Simulation summary

- orthorhombic LaNiIn4 (Cmcm): r2SCAN meta-GGA magnetic moment 0.00 μB per atom
- SmZrN2 (R-3m): DFT (PBEsol) density 8.28 g/cm³, energy above competing phases 43 meV/atom, states at Fermi level 0.22 per eV per atom
- monoclinic LaCoSi3 (001) (C2/m), different cut, spin-unpolarized: r2SCAN meta-GGA surface energy 1.20 J/m²
- orthorhombic Rb4NaVWO4F8 (Pmm2), start: r²SCAN: GW (G0W0@r2SCAN) calculated band gap 6.62 eV
- monoclinic Ba3V4O13 (C2/c): HSE06 hybrid DFT calculated band gap 4.68 eV
- α-SrGeO3: G0W0@r2SCAN calculated band gap by G0W0 6.43 eV; vs measured: band gap = 5.2 eV (optical transmission)
- hexagonal CsNb16C8P4Se8 (0001) (P-6m2), slab: large: r2SCAN meta-GGA adsorption energy of O by r2SCAN 2.34 eV
- trigonal Mn2Ga2Se5 (P-3m1): r2SCAN+rVV10 barrier to sliding 1.47 meV/Å²
- rhombohedral Zr3In2N2 (R-3m): r2SCAN meta-GGA volume 16.9 Å³ per atom
- tetragonal Zr2Co2Ga3Al7 (101) (I4mm), spin polarization neglected: r2SCAN meta-GGA surface energy 1.71 J/m²
- rhombohedral Sc2Mg2Zr4Nb2Al9 (R-3m): r2SCAN meta-GGA density 4.41 g/cm³, energy above competing phases 32 meV/atom, cohesive energy 4.62 eV/atom, states at Fermi level 0.45 per eV per atom
- Cu2WSe4 (I-42m): r2SCAN+rVV10 shear modulus 19 GPa, Young's modulus 48 GPa
- cubic Ta3Re (Fm-3m): DFT (PBEsol) mean surface energy of the equilibrium shape 3.07 J/m², flatness of the equilibrium shape 1, elongation of the equilibrium shape 1, sphericity of the equilibrium shape 0.95, formation energy of a 5 nm particle 0.183 eV per atom
- Zn(OH)2 (P212121): r2SCAN meta-GGA formation energy -1.28 eV per atom; vs measured: formation enthalpy = -153.5 kcal/mol (I, 298 K, stable form)
- rhombohedral Tl2Hf4N3 (R-3m): r2SCAN meta-GGA shear modulus 81 GPa, Young's modulus 204 GPa
- cubic NiAlP (F-43m): r2SCAN meta-GGA density 4.84 g/cm³, cohesive energy 4.44 eV/atom, states at Fermi level 0.158 per eV per atom
- wolframite-type GaTaO4 (010) (P2/c): r2SCAN meta-GGA adsorption energy of whole H2 in r2SCAN -0.07 eV
- monoclinic Zn14InGa3O20 (P2/m): DFT (PBEsol) bulk modulus 154 GPa
- triclinic V2Mo2O11 (P1): r2SCAN+rVV10 volume 12.8 Å³ per atom
- rhombohedral La6Th2Ru13Os3 (R-3m): r2SCAN meta-GGA magnetic moment 0.00 μB per atom
- monoclinic ScTi4N4 (C2/m): DFT (PBEsol) shear modulus 147 GPa, Young's modulus 362 GPa
- C3F4 (Pbcn), (212) surface: r2SCAN+rVV10 surface energy 0.16 J/m²
- Ca3Pb3Bi6Te16 (R-3m), interstitial Ag: r2SCAN+rVV10 binding energy of one added Ag atom 0.54 eV, volume that one added Ag atom takes up 22.7 Å³, change of the cell's net moment with one Ag atom added 0.00 μB
- cubic SnN2 (Pa-3): r2SCAN meta-GGA (remark: no self-trapped carrier was found) hole self-trapping energy 0.00 eV
- orthorhombic MnP (111) (Pnma): r2SCAN meta-GGA work function 4.11 eV
- FeAl(AsO4)2 (C2): r2SCAN+U bulk modulus 13 GPa
- monoclinic TlBi3In7SbS18 (Pm): HSE06+D3 formation energy -0.55 eV per atom
- tetragonal CsV7O16 (P-4): r2SCAN meta-GGA (remark: the magnetic order is undecided) largest atomic moment 0.79 μB, magnetisation 0.07 T, size of the spin polarisation at Fermi level 19 %
- tetragonal ThZnAsN (P4/nmm): r2SCAN meta-GGA volume 18.9 Å³ per atom
- orthorhombic Co2FeSi (Cmcm): r2SCAN meta-GGA bulk modulus 219 GPa
- cubic Sc2NiGa (331) (Fm-3m): r2SCAN meta-GGA work function 3.45 eV
- tetragonal TaNb2Pb (P4/nmm): r2SCAN meta-GGA formation energy 0.10 eV per atom